Computed values

- C1 N1 Zr2 [P4/mmm, tetragonal]: PBEsol lattice constant a 3.262 Å, lattice constant c 4.606 Å
- Ta2 V1 W3 [Cmmm, orthorhombic], (010)-oriented surface, 6.8 Å thick film: PBE theoretical band gap 0.00 eV
- Ba1 Pb1 S1 Se1 [R3m, rhombohedral], (112̄0)-oriented surface, 4.5 Å thick film: HSE06@PBE theoretical smallest direct gap 3.068 eV
- Al12 Ir1 Ni2 Rh6 Ru3 [Fmm2, orthorhombic]: optB86b-vdW (remark: doubtful: it includes the strain energy of another functional's geometry) energy of mixing from Ru2Rh3NiAl6 and Ir2Rh3NiAl6 in the Pmmm structure -9.349 meV/atom
- wurtzite ZnTe [P6₃mc, hexagonal], (112̄0)-oriented surface, 6.5 Å thick film: HSE06@PBE theoretical smallest direct gap 2.923 eV; vs experiment: ZnTe (P63mc): optical gap = 3.13 eV (nanostructure, 1.5 nm, (11-20) face, UV-Vis absorption)
- ordered AlSb₀.₇₅As₀.₂₅ [P4̄3m, cubic], neutral As_Sb defect, 32-site supercell: PBE mean outward shift of the defect site's first shell of neighbours -0.147 Å, largest shift of a host atom 0.148 Å
- ordered InTe₀.₅Se₀.₂₅S₀.₂₅ [Cm, monoclinic], ultrathin sheet, 1L: PBEsol+D3 (remark: doubtful) ionization energy 5.05 eV
- alpha-SnS [Pnma, orthorhombic], ultrathin sheet, 1L: vdW-DF-cx ionization energy 4.53 eV; vs experiment: SnS (Pnma): ionisation energy = 4.71 eV (single crystal, 300 K, XPS)